With rev-vdW-DF2, we obtain for CdSn5Se6 in Cmm2, no. 35 an energy of formation of -0.3 eV/atom.
With DFT (PBE), we obtain for SrLaZnNbO6 in F-43m, no. 216 a lattice constant a of 8.060 Å, a density of 6.100 g/cm³ and a mean distance to the nearest neighbour of 2.156 Å.
With DFT (PBEsol), we obtain for ordered Mg0.5Cd1.5CuO3 in P3m1, no. 156 a density of states within about 0.4 eV of the Fermi level of 0.307 states/eV per atom.
With PET-OMat-S (machine-learned potential), we obtain for MoWNi in P3m1, no. 156 a lowest optical phonon at the zone centre (negative if imaginary) of 43.01 cm⁻¹.
With DFT (PBEsol), we obtain for AuInTe2 in P3m1, no. 156 a volume of 33 Å³/atom.
With PET-OMat-S (machine-learned potential), we obtain for TiTaWAl9 in Fmm2, no. 42 a bulk modulus of 126 GPa.
With DFT (PBE), we obtain for W3NbSi8 in C2/m, no. 12 a density of states within about 0.4 eV of the Fermi level of 0.222 states/eV per atom.
Calculations on LaLuCO in R3m (+3% uniaxial strain along [0001]) with DFT (PBEsol) yield a lattice constant a of 3.526 Å, a lattice constant c of 18.13 Å, a density of 8.724 g/cm³, a mean distance to the nearest neighbour of 2.438 Å, a shortest distance from C to its first shell of neighbours of 2.480 Å and a longest distance from C to its first shell of neighbours of 2.506 Å.
With DFT (PBE), we obtain for thallium gallium diselenide in I222, no. 23 (+3% strain along [010], no Poisson relaxation) a mean electron mass of 0.25 m_e.
Calculations on WC-type tantalum nitride with DFT (PBE) (remark: without LO-TO splitting) yield a top optical phonon of 531 cm-1.
Calculations on cinnabar mercury telluride (+2% (0001) biaxial strain, out-of-plane dimension fixed) with HSE06@PBE yield a theoretical smallest direct gap of 1.431 eV. Experimentally, unstrained HgTe (F-43m) has a band gap of 0 eV (a semimetal, at an unstated temperature).
With DFT-LDA, we obtain for ScSbTe3 in R3m, no. 160 a volume of 30 Å³/atom.